Computed values

ZrTiCu2 [Amm2], (100) biaxial strain, ε = -1.6%; DFT (PBEsol); electronic density of states near the Fermi level (within about 0.2 eV): 1.228 states/eV per atom; mean carrier speed at the Fermi energy: 1.832 10⁵ m/s; energy difference ΔE with respect to the unstrained lattice: 5.380 meV atom⁻¹; ⟨σ∥⟩ (tension positive): -3.010 GPa
HfVS4 [P-6m2]; WC; electronic density of states near the Fermi level (within about 0.2 eV): 0.337 states/eV per atom; spin polarization ratio near the Fermi energy: -52.89 %; max. atomic spin moment ms: 0.807 μB
Ni3In3Sn2 [Pm], in the Ni3Ag3Sn2 lattice; DFT (PBEsol); electronic density of states near the Fermi level (within about 0.2 eV): 0.453 states/eV per atom
GaAl2Bi3 [P3m1]; revTPSS (remark: doubtful); electronic density of states near the Fermi level (within about 0.2 eV): 0.023 states/eV per atom
HfZrC2 [R-3m], sheared by +1.12% between the [1-100] and [11-20] axes; DFT (PBEsol); electronic density of states near the Fermi level (within about 0.2 eV): 0.150 states/eV per atom; energy difference ΔE with respect to the unstrained lattice: 0.899 meV atom⁻¹; shear stress: 2.042 GPa; mean carrier speed at the Fermi energy: 5.849 10⁵ m/s
LaIn3 [Pm-3m]; rSCAN; electronic density of states near the Fermi level (within about 0.2 eV): 0.499 states/eV per atom
Ir2GeSi2 [I4/mmm], (001) biaxial strain, ε = +0.75%; revPBE; electronic density of states near the Fermi level (within about 0.2 eV): 0.398 states/eV per atom
TiTaO4 [Cmmm]; r2SCAN meta-GGA; electronic density of states near the Fermi level (within about 0.2 eV): 0.446 states/eV per atom; spin polarization ratio near the Fermi energy: 72.88 %; max. atomic spin moment ms: 0.399 μB
CoNiSi4 [P4/mmm]; DFT-LDA; electronic density of states near the Fermi level (within about 0.2 eV): 0.206 states/eV per atom
Nb4CN3 [Pmmm]; DFT (PBEsol); electronic density of states near the Fermi level (within about 0.2 eV): 0.472 states/eV per atom
WTiO4 [Cmmm], under biaxial strain of -1.5% in the (100) plane, other dimensions fixed; DFT (PBE); electronic density of states near the Fermi level (within about 0.2 eV): 0.591 states/eV per atom; energy difference ΔE with respect to the unstrained lattice: 9.360 meV atom⁻¹; ⟨σ∥⟩ (tension positive): -9.499 GPa
Au2ClBr [Amm2]; DFT (PBEsol); electronic density of states near the Fermi level (within about 0.2 eV): 0.202 states/eV per atom; mean carrier speed at the Fermi energy: 3.659 10⁵ m/s
Cr4CN3 [Cmmm]; DFT (PBE); electronic density of states near the Fermi level (within about 0.2 eV): 0.750 states/eV per atom; spin polarization ratio near the Fermi energy: 40.17 %; max. atomic spin moment ms: 1.945 μB
Sc5N4P [R-3m]; DFT (PBE); electronic density of states near the Fermi level (within about 0.2 eV): 0.170 states/eV per atom; Hill shear modulus: 110.9 GPa; VRH-averaged elastic modulus E: 273.0 GPa; single-crystal elastic constant C11: 307.9 GPa; single-crystal elastic constant C12: 104.7 GPa; single-crystal elastic constant C13: 93.39 GPa
Pb2ZnTe3 [I4/mmm]; r2SCAN meta-GGA (remark: doubtful); electronic density of states near the Fermi level (within about 0.2 eV): 0.060 states/eV per atom
Bi2RuFeO6 [R3]; DFT (PBE); electronic density of states near the Fermi level (within about 0.2 eV): 0.651 states/eV per atom; spin polarization ratio near the Fermi energy: 1.71 %; max. atomic spin moment ms: 3.480 μB
LiAu [I4_1/amd]; SCAN; electronic density of states near the Fermi level (within about 0.2 eV): 0.310 states/eV per atom; mean carrier speed at the Fermi energy: 7.735 10⁵ m/s
HfZr2N3 [P-3m1], +1.5% uniaxial strain along [0001]; DFT (PBEsol); electronic density of states near the Fermi level (within about 0.2 eV): 0.311 states/eV per atom
K2AgGaH6 [Fm-3m]; RPBE; electronic density of states near the Fermi level (within about 0.2 eV): 0.100 states/eV per atom
Nb3W2Mo [P3m1], +1.6% uniaxial strain along [11-20]; optB88-vdW; electronic density of states near the Fermi level (within about 0.2 eV): 0.621 states/eV per atom; energy difference ΔE with respect to the unstrained lattice: 2.557 meV atom⁻¹; σ_uniaxial (tensile > 0): 2.921 GPa
TlInSSe [P4/mmm], (100) biaxial strain, ε = +2.4%; PW91; electronic density of states near the Fermi level (within about 0.2 eV): 0.549 states/eV per atom; mean carrier speed at the Fermi energy: 6.685 10⁵ m/s; energy difference ΔE with respect to the unstrained lattice: 6.610 meV atom⁻¹; ⟨σ∥⟩ (tension positive): 1.619 GPa
LuYIn4Ga2 [Pmm2], under biaxial strain of +3% in the (001) plane, other dimensions fixed; DFT (PBE); electronic density of states near the Fermi level (within about 0.2 eV): 0.415 states/eV per atom
CoCu3 [Cmmm], (001) biaxial strain, ε = +3%; AM05 (remark: doubtful: the average over energy may be far from the value at the Fermi level itself, and can even change the other way); electronic density of states near the Fermi level (within about 0.2 eV): 0.717 states/eV per atom; spin polarization ratio near the Fermi energy: -53.04 %
tetragonal MoSi2, under biaxial strain of +1.5% in the (110) plane, other dimensions fixed; PBEsol+SOC; electronic density of states near the Fermi level (within about 0.2 eV): 0.097 states/eV per atom
MoReSe4 [P-6m2]; SCAN; electronic density of states near the Fermi level (within about 0.2 eV): 0.516 states/eV per atom
YCI, 2D sheet; DFT-LDA; electronic density of states near the Fermi level (within about 0.2 eV): 0.273 states/eV per atom
AuCuSn8 [C222], +2% uniaxial strain along [100]; r2SCAN meta-GGA (remark: doubtful); electronic density of states near the Fermi level (within about 0.2 eV): 0.433 states/eV per atom
Pt2Pd2GeSi3 [Pm], -0.8% biaxial strain in the (001) plane; vdW-DF-cx; electronic density of states near the Fermi level (within about 0.2 eV): 0.280 states/eV per atom
B1 HfC, (110) biaxial strain, ε = +3%; AM05; electronic density of states near the Fermi level (within about 0.2 eV): 0.145 states/eV per atom
Nb3MoN4 [Pm-3m]; DFT (PBE) (remark: doubtful); electronic density of states near the Fermi level (within about 0.2 eV): 0.527 states/eV per atom
Cu [Fm-3m]; revPBE; electronic density of states near the Fermi level (within about 0.2 eV): 0.309 states/eV per atom; mean carrier speed at the Fermi energy: 10.83 10⁵ m/s; Hill shear modulus: 47.53 GPa; VRH-averaged elastic modulus E: 126.7 GPa; single-crystal elastic constant C11: 159.7 GPa; single-crystal elastic constant C12: 110.2 GPa; vs measured: shear modulus 44 GPa (fcc), Young's modulus 120 GPa (293 K, soft), C11 169 GPa (cubic, 298 K), C12 121.4 GPa (single crystal, 300 K)
BaAu5 [P6/mmm], +1.5% uniaxial strain along [1-100]; r2SCAN meta-GGA (remark: doubtful: the k-mesh, or the interpolation on it, may be too coarse); electronic density of states near the Fermi level (within about 0.2 eV): 0.446 states/eV per atom